Computed values

At the TM level, Ba3SrTa2O9 (P-3m1) shows an average volume per atom of 16 Å³ per atom. When Ba3SrTa2O9 (P63/mmc) is measured, the volume is 16.34 Å³/atom (diffraction).
At the r2SCAN+SOC level, Zn2WTi5 (I4/mmm) shows an electronic density of states near the Fermi level (within about 0.2 eV) of 1.254 states/eV per atom.
According to WC, ScGaAl2N4 (P-42m) (-4.5% uniaxial strain along [001], other dimensions held) has a calculated band-gap energy of 3.1 eV.
According to r2SCAN, GaAl2As3 (I-4m2) (-1% uniaxial strain along [001]) has a calculated band-gap energy of 1.7 eV.
According to HISS, Ag5Cd (F-43m) has an electronic density of states near the Fermi level (within about 0.2 eV) of 0.303 states/eV per atom.
According to PBEsol, SrBeSbH (P3m1) has a B0 of 53 GPa.
At the BEEF-vdW level, MoZrS4 (Pmmn) shows a formation enthalpy of -1.1 eV/atom.
According to r2SCAN, Y2Sc2Se3S (Pm) (-1% biaxial strain in the (001) plane) has an average volume per atom of 21 Å³ per atom.